Simulation summary

Task: estimate the DFT (LDA) result for Ni2PdPt (Cm, monoclinic) (non-spin-polarized).
Answer: mean atomic volume 12.3 Å^3/atom

Q: What does DFT-PBE give for W2TaZrSi8 (C222, orthorhombic) (uniaxial strain ε = -3% along [100])?
A: The density of states N(E) averaged over approximately EF ± 0.4 eV is 0.373 states/eV per atom.

Task: estimate the PBE+U result for Fe2Na2KF7 (I4/mmm, tetragonal).
Answer: largest local spin magnetic moment μ_spin 3.760 Bohr magnetons

Q: What does GW (G₀W₀@PBE) give for PbCsBr2Cl (P4/mmm, tetragonal) (-1% biaxial strain parallel to (110))?
A: The calculated bandgap energy is 2.17 eV.
Experimentally, unstrained PbCsBr2Cl (alloy, Pnma) has a band gap of 2.59 eV.